Computed values

When AgBa2C (P-1) is calculated with DFT-r2SCAN, the energy of formation is -0.17 eV/atom.

We ran r²SCAN+U on rhombohedral F3Fe and found that its shear modulus is 37 GPa and its Young's modulus is 74 GPa.

We ran a learned potential, quasi-harmonic to first order, on a structure that the potential relaxed and DFT didn't on orthorhombic BeN2Si (Pna2_1) and found that its thermal expansion along c at 300 K by a learned potential is 3.0 10⁻⁶/K.

We ran r²SCAN+rVV10 on La2NiS6Sn (Pmc2_1) and found that its energy of formation is -1.50 eV/atom.

When MoNbO6Sr2 (I4/m) is calculated with DFT-HSE06, the calculated least direct gap is 1.78 eV.

We ran DFT-r2SCAN on AgCMo6 (Cm) and found that its net moment is 0.00 μB/atom.

When andalusite-type Al2GeO5 is calculated with r²SCAN+U, the net moment is 0.00 μB/atom.

We ran DFT-r2SCAN on Co3Ga4Mn (I4/mmm) and found that its largest atomic moment is 2.90 μB, its magnetisation is 0.00 T, its size of the spin polarisation at Fermi level is 0.00 % and its lead of parallel spins over the best other order is -35 meV per magnetic atom.

When Fe2GeO5 (Pbam) is calculated with DFT-HSE06, the largest atomic moment is 4.03 μB, the magnetisation is 0.00 T and the lead of parallel spins over the best other order is -201.9 meV per magnetic atom.

When CsRb5Te3 (Pnma) is calculated with DFT-PBEsol, the density is 3.60 g/cm³.

We ran DFT-r2SCAN on RbBeSb (P63/mmc) and found that its volume is 29.8 Å³/atom.

We ran DFT-HSE06 on LaCrS3 (Pnma) and found that its calculated band gap is 1.06 eV.

When CrGeI4 (P2/m) is calculated with r²SCAN+rVV10, the energy of formation is -0.43 eV/atom.

We ran DFT-r2SCAN on BiNbO4 (P3_2) and found that its calculated least direct gap is 3.83 eV. As measured, BiNbO4 (P-1) has an optical gap of 3.36 eV (at an unstated temperature, by diffuse reflectance, on a polycrystal).

We ran DFT-r2SCAN on Li4Ca18Ni5Pd9N9 (Pmmm) and found that its volume is 17.8 Å³/atom.

When Ta3N4 (P4/mmm) is calculated with DFT-r2SCAN, the calculated band gap is 0.00 eV.

When a (110)-oriented CoFeV2 surface (Fm-3m) is calculated with r²SCAN+rVV10, the surface energy is 2.85 J/m2.

When AlCoMg (Imma) is calculated with DFT-PBEsol, the volume is 14.4 Å³/atom.

We ran r²SCAN+rVV10 on CoGa2Te6V (P2_1/m) and found that its energy of formation is -0.31 eV/atom.

When AsNaZn (Pnma) is calculated with DFT-r2SCAN, the energy of formation is -0.54 eV/atom.

When PtGeO3 (P-1) is calculated with DFT-r2SCAN, the net moment is 0.00 μB/atom.

When In2SbTe2 (Cm) is calculated with r²SCAN+rVV10, the density is 5.67 g/cm³, the energy above competing phases is 35 meV/atom and the cohesive energy is 2.94 eV/atom.

When Eu3Hf3Sb4 (P-6m2) is calculated with DFT-r2SCAN (remark: the magnetic order is undecided), the largest atomic moment is 6.96 μB, the magnetisation is 0.81 T, the size of the spin polarisation at Fermi level is 43 % and the lead of parallel spins over the best other order is 0.0 meV per magnetic atom.

When Nb4Fe2Ge (Cmmm) is calculated with DFT-PBEsol, the volume is 14.8 Å³/atom.